Simulation summary

We ran DFT (LDA) on half-Heusler MgAgSb and found that its density of states within about 0.4 eV of the Fermi energy is 0.156 states/eV per atom.
We ran DFT-PBEsol on Li (Im$\bar{3}$m) (initial structure: BCC) and found that its density of states within about 0.4 eV of the Fermi energy is 0.482 states/eV per atom, its polarization-averaged intraband plasma energy is 6.715 eV and its ρ × λ (directional average) is 9.428 10⁻¹⁶ Ω m². In experiments on it, the plasma energy is 6.4 eV (by fitting optical data).
When Ti (Fm$\bar{3}$m) is calculated with DFT (LDA), the density of states within about 0.4 eV of the Fermi energy is 1.628 states/eV per atom.
We ran DFT-PBE on LiNiH$_{2}$ (P4/mmm) and found that its density of states within about 0.4 eV of the Fermi energy is 0.223 states/eV per atom, its shear modulus (VRH average) is 64.75 GPa, its E$_{VRH}$ is 161.8 GPa, its ω$_{max}$(Γ) of the simulation cell is 1224 cm⁻¹, its alloy formation enthalpy from the Fm$\bar{3}$m parent compounds NiH and LiH is 1.885 meV per atom and its Poisson's ratio ν$_{H}$ in the Hill approximation is 0.249.
We ran DFT-PBEsol on B2 RhAl (Pm-3m) and found that its density of states within about 0.4 eV of the Fermi energy is 0.284 states/eV per atom, its polarization-averaged intraband plasma energy is 4.922 eV and its ρ × λ (directional average) is 16.99 10⁻¹⁶ Ω m².
We ran DFT-PBEsol on TaNb$_{2}$B$_{6}$ (R$\bar{3}$m) (remark: doubtful) and found that its density of states within about 0.4 eV of the Fermi energy is 0.317 states/eV per atom.
We ran DFT-PBEsol on Be (P6$_{3}$/mmc) and found that its density of states within about 0.4 eV of the Fermi energy is 0.070 states/eV per atom.
When rock-salt LaP (Fm-3m) is calculated with TPSS, the density of states within about 0.4 eV of the Fermi energy is 0.135 states/eV per atom.